DFT results

PBEsol+DMFT gives SrMnIrAs2 in F222 (+1.6% strain along the [001] axis, no transverse cell relaxation) a largest paramagnetic-state d-shell local moment at long times of 2.512 μ_B and a maximum equal-time d-shell moment of 2.962 μ_B.
rVV10 gives C5H8F4N2O in C2/c a cell volume per atom of 8.7 A^3/atom. When it is measured, the volume is 9.04 Å³/atom (93 K, diffraction).
rev-vdW-DF2 predicts that Pt3PdTe8 in R-3m has a ΔH_f of -0.31 eV per atom.
MACE-MPA-0 (machine-learned potential) gives IrAsTe in Pmn21 (remark: without LO-TO splitting) a highest-frequency Γ mode without LO–TO splitting of 231 cm⁻¹.
DFT-LDA gives LaLu2TaO7 in Cmcm a hole effective mass (harmonic mean over directions) of 1.432 m_e.
r²SCAN+D3(BJ) gives C16H11N3 in P-1 (at 1 GPa) a cell volume per atom of 8.9 A^3/atom. When C16H11N3 (P-1) at ambient pressure is measured, the volume is 9.89 Å³/atom (293 K, diffraction).
DFT (r2SCAN) predicts that RuPd3Ge2Si2 in P4mm (-0.75% isotropic strain within the (001) plane) has an electronic density of states near the Fermi level (within about 0.2 eV) of 0.178 states/eV per atom, a spin polarization ratio near the Fermi energy of 18.39 %, a largest single-site spin moment (m_max) of 0.591 μ_B, a strain energy per atom of 1.188 meV atom⁻¹ and a mean in-plane stress σ_∥ (positive = tensile) of -1.738 GPa.
HSE06+D3 predicts that SnGeS2Se2 in Cm (+1% isotropic strain within the (100) plane) has a d_max from Ge to its first coordination shell of 2.556 Å and a lattice strain Δd/d_0 of the (100) planes of -0.692 %.
hybrid DFT (HSE06) predicts that La2S2HF in Pmma has a cell volume per atom of 18.8 A^3/atom.
MACE-MPA-0 (machine-learned potential) gives Cd2BiSbO6 in R-3 a ΔH_f of -1.39 eV per atom.
MACE-MPA-0 (machine-learned potential) predicts that MgMnNi2N in P4/mmm has an elastic tensor component C44 of 62.21 GPa, an isotropic Poisson ratio (VRH) of 0.305, a longitudinal wave speed c_L in a polycrystal of 6.057 km s⁻¹, a polycrystalline transverse sound velocity of 3.207 km s⁻¹ and a Debye temperature Θ_D from the average sound velocity of 472.0 K.
GFN1-xTB (tight binding) gives 4H-Ge in P63/mmc (sheared by +1.5% between the [11-20] and [1-100] axes) a strain energy per atom of 0.568 meV atom⁻¹ and a stress in shear of 0.487 GPa.
PET-MAD-S 1.6 (machine-learned potential) gives TiPtSi2 in Pmmm (remark: doubtful: it relaxed to a cell whose proportions differ from the given one's by over 8%) a ΔH_f of -0.61 eV per atom.
rev-vdW-DF2 predicts that Mo4S3SeTe4 in P3m1 (-1.5% isotropic strain within the (0001) plane) has a calculated E_g of 0.00 eV.
r²SCAN+D3(BJ) gives In2Ga2Te3Se3 in Cm a mean first-shell distance at the Se site of 2.524 Å.
PET-OMat-S (machine-learned potential) gives Hf3Co3GeSi2 in P-6 an elastic tensor component C44 of 121.1 GPa, an isotropic Poisson ratio (VRH) of 0.285, a longitudinal wave speed c_L in a polycrystal of 5.239 km s⁻¹, a polycrystalline transverse sound velocity of 2.874 km s⁻¹ and a Debye temperature Θ_D from the average sound velocity of 389.4 K.
r²SCAN+rVV10 gives CrMnSe4 in C2/m a bulk modulus B of 44 GPa.
PET-MAD-S 1.6 (machine-learned potential) predicts that TiNb3CN3 in P3m1 (uniaxially strained by -3.6% along [11-20]) has a cell volume per atom of 10.6 A^3/atom.
WC gives TiRu2Ni in P4/mmm (at the lattice parameters of WRu2Ni) an electronic density of states near the Fermi level (within about 0.2 eV) of 1.028 states/eV per atom, a mean Fermi velocity ⟨v_F⟩ of 3.786 10⁵ m/s and a largest single-site spin moment (m_max) of 0.000 μ_B.
MACE-MPA-0 (machine-learned potential) gives VSe in Cmcm (remark: doubtful) a bulk modulus B of 79 GPa.
PET-OMAD-S (machine-learned potential) gives WNi2Si3 in Pmc21 a cell volume per atom of 12.7 A^3/atom.
DFT (PBEsol) predicts that WMnFeZn in F-43m has a Debye temperature Θ_D from the average sound velocity of 440.0 K.
HISS predicts that C10H10Br4 in P21/c (under 4 GPa pressure) has a calculated E_g of 3.94 eV.
rVV10 predicts that InSe in C2/m (-1.5% biaxial strain in (100), no Poisson relaxation) (remark: doubtful: it relaxed to a cell whose proportions differ from the given one's by over 8%) has a calculated E_g of 0.52 eV. Measurements on unstrained InSe (phase not stated) find a band gap of 1.3 eV (300 K).
DFT (r2SCAN) predicts that ZrNb2Pt in Ama2 (under 3 GPa pressure) has an electronic density of states near the Fermi level (within about 0.2 eV) of 0.600 states/eV per atom.
revM11 gives K3TaSeTe3 in R3m a calculated minimum vertical band gap of 6.227 eV.
MACE-MPA-0 (machine-learned potential) predicts that BiIrF6 in R-3 has a bulk modulus B of 23 GPa.
rev-vdW-DF2 predicts that PdO2F5 in P1 (uniaxially strained by -1.2% along [001]) has an electronic density of states near the Fermi level (within about 0.2 eV) of 0.691 states/eV per atom, a strain energy per atom of 0.095 meV atom⁻¹ and a σ_uniaxial (tensile > 0) of -0.303 GPa.
DFT (r2SCAN) gives CdSnMg2O4 in Pmm2 an electron band mass of 0.41 m_e.
PET-OMAD-S (machine-learned potential) predicts that K4CdZnSn2 in C2/m (C2/m order with 33% unlike pairs) has a ΔH_f of -0.19 eV per atom.
DFT (r2SCAN) predicts that LaScPd2InGa in Cm (remark: doubtful: the average over energy may be far from the value at the Fermi level itself, and can even change the other way) has an electronic density of states near the Fermi level (within about 0.4 eV) of 0.649 states/eV per atom.
PBEsol+DMFT gives LaNiSn2 in Cmcm (-0.8% isotropic strain within the (001) plane) a calculated E_g of 0.00 eV.